Computed values

compound  space group  theory  remark  result  experiment
Yb₂ZrS₄  Cmmm, no. 65  r2SCAN meta-GGA  -  E_form -2.22 eV per atom  -
Li₅SCl₃  P3m1, no. 156  r2SCAN+rVV10  -  ρ 1.71 g/cm^3; formation energy ΔEcp relative to the most competing phases 38 meV atom⁻¹; cohesion energy 3.56 eV per atom  -
Cs₂PoO₃  P3̄, no. 147  r2SCAN meta-GGA  -  volume 27.0 Å³/atom  -
Fe₂SiO₄F  P1̄, no. 2  r2SCAN+U  -  ρ 3.93 g/cm^3; formation energy ΔEcp relative to the most competing phases 52 meV atom⁻¹  -
TaFeCoGe  F4̄3m, no. 216  r2SCAN meta-GGA  -  largest atomic magnetic moment 1.19 Bohr magnetons; μ_0M_s 0.45 T; magnitude of the spin polarization at the Fermi level 100 %; energy of the lowest non-ferromagnetic order relative to the ferromagnetic state 45.3 meV per magnetic atom  -
vacancy-ordered double perovskite rubidium hexabromopalladate  Fm3̄m, no. 225  HSEsol  -  calculated direct band gap 1.49 eV; ρ 4.52 g/cm^3; formation energy ΔEcp relative to the most competing phases -40 meV atom⁻¹  -
tungsten dinitride  Pmmn, no. 59  r2SCAN+rVV10  -  volume 12.3 Å³/atom  WN2 (R-3m): volume = 13.18 Å³/atom (diffraction)
Li₂PdO₃  C2/m, no. 12  DFT (PBE)  -  ρ 4.99 g/cm^3; formation energy ΔEcp relative to the most competing phases -114 meV atom⁻¹; cohesion energy 4.01 eV per atom  -
MnFe₂B₃  Pnma, no. 62  r2SCAN meta-GGA  -  ρ 6.67 g/cm^3; formation energy ΔEcp relative to the most competing phases 22 meV atom⁻¹; cohesion energy 5.51 eV per atom; electronic DOS g(EF) 0.47 per eV per atom  -
Li2Mn3F8  P-1  r2SCAN+U  the magnetic order is undecided  total magnetic moment per atom 0.38 Bohr magnetons per atom  -
Rb2Zn3O4  C2/c  DD-r2SCANH with spin-orbit coupling  -  minimum direct energy gap less the fundamental gap with the dielectric-dependent hybrid DD-r²SCANH 0.00 eV  -
ScTiCo₂ (311)  Fm3̄m, no. 225  r2SCAN meta-GGA  -  surface energy per unit area 2.39 J/m^2  -
manganese selenide  P3̄m1, no. 164  r2SCAN meta-GGA  -  total magnetic moment per atom 0.00 Bohr magnetons per atom  -
KTiI3  Cmcm  DFT (PBE)  -  largest atomic magnetic moment 1.38 Bohr magnetons; μ_0M_s 0.00 T; energy of the lowest non-ferromagnetic order relative to the ferromagnetic state -14 meV per magnetic atom  -
ScMo2N4  Pnnm  r2SCAN meta-GGA  -  shear modulus μ 143 GPa; elastic modulus 356 GPa  -
ScMnC₂  P6₃/mmc, no. 194  r2SCAN meta-GGA  -  E_form -0.38 eV per atom  -
K₂NbCl₄F₂  C2/m, no. 12  r2SCAN+rVV10  -  E_form -2.44 eV per atom  -
SrSc₂Pt₃  P6/mmm, no. 191  r2SCAN meta-GGA  -  total magnetic moment per atom 0.00 Bohr magnetons per atom  -
CeIrAl4Si2  P4/mmm  DFT (PBE)  -  total magnetic moment per atom 0.00 Bohr magnetons per atom  -
CeNi₂Al₅  Immm, no. 71  DFT (PBE)  -  volume 16.8 Å³/atom  volume = 16.70 Å³/atom (diffraction)
KV₂O₂F₅  I4/mmm, no. 139  r2SCAN+rVV10  -  calculated direct band gap 2.23 eV  -
B1 cesium bromide  -  HSE06 hybrid DFT  -  calculated energy band gap 5.57 eV  CsBr (Pm-3m): band gap = 7.3 eV
Ca2Hg2FeO5  R-3m  r2SCAN+U  -  ρ 6.41 g/cm^3; formation energy ΔEcp relative to the most competing phases 36 meV atom⁻¹  -
ZrCu₂Be₂Si  Cmmm, no. 65  r2SCAN meta-GGA  -  volume 12.2 Å³/atom  -